1. trigonal ZnAlON (space group P3m1), temperature: 300, grain: 20: DFT-HSE06 c-axis lattice thermal conductivity at 300 K from the Boltzmann transport equation with HSE06 47.18 W/m-K
2. monoclinic Sc4HfTiN6 (space group C2/m): DFT-r2SCAN energy width of the hyperbolic regime 0.00 eV, chroma C* 20, L* value 41, a* (CIE 1976 L*a*b*) 8, colour coordinate b* -18, lowest plasma energy ħω_p over all polarisations 4.90 eV
3. rhombohedral ZrMnCo4Zn2 (space group R-3m): DFT-r2SCAN atomic volume 12.9 Å3/atom
4. rhombohedral BaThAsP (space group R3m), temperature: 300: Boltzmann equation in PET-MAD, on a structure that the potential relaxed and DFT didn't coherence (tunnelling) conductivity normalised to total κ_L at 300 K (BTE, MLIP force constants) 0.63 %, four-phonon scattering rate normalized to the total rate for heat-carrying phonons at 300 K (BTE with MLP force constants) 8.3 %, phonon mean free path at 50% cumulative lattice thermal conductivity at 300 K (BTE, machine-learning potential) 48.2 nm, κ_L along a at 300 K (MLIP, BTE) 6.65 W/m-K, lattice thermal conductivity κ_b at 300 K from BTE calculations with an ML potential 6.65 W/m-K, c-axis lattice thermal conductivity at 300 K from the Boltzmann transport equation with a machine-learned potential 4.83 W/m-K
5. trigonal CaZn2OS2(11-21) (space group P3m1): DFT-r2SCAN γ_surf 0.81 J m⁻²
6. monoclinic manganese molybdate (space group Cm): DFT-HSE06 atomic volume 12.1 Å3/atom; vs observed: MnMoO4 (C2/m): volume = 14.23 Å³/atom (diffraction)
7. orthorhombic MgGeAsP (space group I2_12_12_1): DFT-HSE06 calculated direct band gap 1.96 eV
8. monoclinic K3NbO4 (space group P2/c): DFT-HSE06 calculated band gap E_g 5.36 eV
9. tetragonal Ba4Pb3Ti4Nb4O24(201) (space group P-42m): DFT-r2SCAN γ_surf 1.02 J m⁻²
10. skutterudite Ge3Ir2S3: r2SCAN+rVV10 formation enthalpy -0.59 eV atom⁻¹
11. monoclinic Ba2YSb3Te8 (space group P2_1/m): r2SCAN+rVV10 min. optical phonon freq. (Γ point) 21 cm^-1, highest zone-centre vibrational frequency including the LO shift 180 cm^-1, average polar-mode frequency ⟨ω⟩ 61 cm^-1
12. triclinic K2Cu3(SeO3)4 (space group P-1), temperature: 300: r2SCAN+U four-phonon contribution to the total scattering rate of heat-carrying phonons at 300 K (BTE, r2SCAN+U) 22.0 %, Λ_50 (r2SCAN+U phonon BTE, 300 K) 11.1 nm